hybrid DFT (HSE06) run on Ag2HgSiSeTe3 (Cm), (010) surface, 4.4 Å film finished: calculated bandgap = 2.24 eV
r2SCAN+rVV10 run on monoclinic Mo3TaSe6Te2 (Cm, #8), neutral selenium vacancy (site 3 of 6), relative to the pure elements, supercell of 24 atoms finished: defect formation enthalpy ΔH_f = 2.98 eV
rMS-RPBEl run on hexagonal CaPtAs (calcium platinum arsenide) (P-6m2, #187), strontium at the calcium position, with 12.5% strontium (remark: doubtful) finished: DOS within ~0.4 eV of E_F = 0.391 states/eV per atom
hybrid DFT (HSE06) run on cubic intermetallic Ba2RuIrGa6 (Fm-3m, #225), mercury at the gallium position, on 1 of 24 sublattice sites finished: DOS within ~0.4 eV of E_F = 0.346 states/eV per atom
DFT-LDA run on 2H-SnS2 (P-3m1), As substituting for Sn, 1 in 9 (remark: doubtful: it includes the strain energy of another functional's geometry) finished: energy of substitution = 1.61 eV
DFT (PBEsol) run on orthorhombic intermetallic WMoRuIr (Pmmm, #47), neutral iridium vacancy, simulation box of 32 atoms finished: DOS within ~0.4 eV of E_F = 0.780 states/eV per atom
DFT (PBEsol) run on triclinic Be2Sn2P2BiSb (P1, #1) finished: calculated bandgap = 0.00 eV
RS-DDH run on rhombohedral Ba2SrV2O8 (barium strontium vanadium oxide) (R-3m, #166) finished: calculated largest energy gap near the Fermi level = 6.186 eV, calculated occupied-unoccupied gap = 6.186 eV
DFT (r2SCAN) run on orthorhombic silver indium ditelluride (AgInTe2) (Pna21, #33) finished: lattice constant a = 7.896 Å, lattice constant b = 9.180 Å, c-axis length = 7.532 Å
DFT (r2SCAN) run on tetragonal Rb2SrCdAs2 (rubidium strontium cadmium arsenide) (P-4m2, #115), neutral rubidium vacancy, simulation box of 24 atoms finished: average displacement of first-nearest-neighbor atoms away from the defect site = -0.043 Å, maximum change in position of a host atom = 0.171 Å
hybrid DFT (HSE06) run on InAlSe3 (indium aluminum selenide), neutral selenium vacancy (next to 3 Al) in a sheet, simulation box of 45 atoms (remark: doubtful) finished: electron affinity χ = 5.70 eV
hybrid DFT (HSE06) run on CdAl4As2P2S (Pm) finished: median energy of optical excitations = 5.622 eV
DFT (r2SCAN) run on trigonal HfTiGe (hafnium titanium germanide) (P31m, #157), neutral germanium vacancy (next to 6 Hf and 3 Ti), simulation box of 27 atoms finished: DOS within ~0.4 eV of E_F = 0.651 states/eV per atom
r2SCAN+D3(BJ) run on cubic Sc3SiC (Pm-3m, #221), neutral scandium vacancy, simulation box of 40 atoms finished: DOS within ~0.4 eV of E_F = 0.353 states/eV per atom
hybrid DFT (HSE06) run on tetragonal barium zirconium oxide (BaZrO3) (I4/mcm, #140) finished: E_form = -3.48 eV atom⁻¹ [measured: BaZrO3 (Pm-3m): formation enthalpy = -1780 kJ/mol, or -3.689 eV/atom (298 K, Barin's thermochemical tables)]
DFT (PBEsol) run on hafnium digermanide (HfGe2), (100) film, around 8 angstroms thick, outermost germanium swapped out for lead finished: WF = 4.27 eV
DFT (r2SCAN) run on NaCrF6 (Fm-3m), (001) surface, 12.2 Å film finished: mean nearest-neighbour distance = 1.819 Å, slab thickness d between the centres of the outermost atoms = 11.67 Å, minimum atomic pair distance r_min = 1.713 Å
DFT (PBEsol) run on tetragonal InSn2Sb (indium tin antimonide) (I-42d, #122), (110) face, slab thickness = 4.6 Å finished: mean nearest-neighbour distance = 2.802 Å, slab thickness d between the centres of the outermost atoms = 3.832 Å, minimum atomic pair distance r_min = 2.751 Å
hybrid DFT (HSE06) run on Ti4V2PdAu (Pm) (remark: doubtful: it includes the strain energy of another functional's geometry) finished: energy of mixing ΔE_mix (reference states: Ti2VAu and Ti2VPd, both in space group Ama2) = -4.165 meV/atom
HISS run on YNi2Zn (Pmma) finished: DOS within ~0.4 eV of E_F = 0.465 states/eV per atom
DFT-LDA run on monoclinic ordered Sn0.4Ge0.2Si0.4 (C2/m, #12), (100) face, H-terminated 10.4 Å slab finished: ionization energy = 4.07 eV
hybrid DFT (HSE06) run on hexagonal Mo2WSe2Te4 (P-6m2, #187), neutral molybdenum antisite on the tungsten site, simulation box of 36 atoms finished: calculated largest energy gap near the Fermi level = 0.772 eV, calculated occupied-unoccupied gap = 0.772 eV
hybrid DFT (HSE06) run on monoclinic disilver carbonate (Ag2CO3) (P21/m, #11), selenium at the carbon position, with 25% selenium (remark: doubtful: it relaxed to a cell whose proportions differ from the given one's by over 8%) finished: calculated largest energy gap near the Fermi level = 2.387 eV, calculated occupied-unoccupied gap = 2.387 eV [measured: undoped Ag2CO3 (monoclinic, P21/m): band gap = 2.36 eV (powder, UV-vis diffuse reflectance)]
PBEsol+DMFT run on Mg2Rh3Ge2 (R-3m), neutral Ge-on-Rh antisite (14-fold site), 28-atom cell finished: largest screened d-shell local moment in the paramagnetic phase = 0.043 μB, largest instantaneous d-shell moment m_inst = 1.145 μB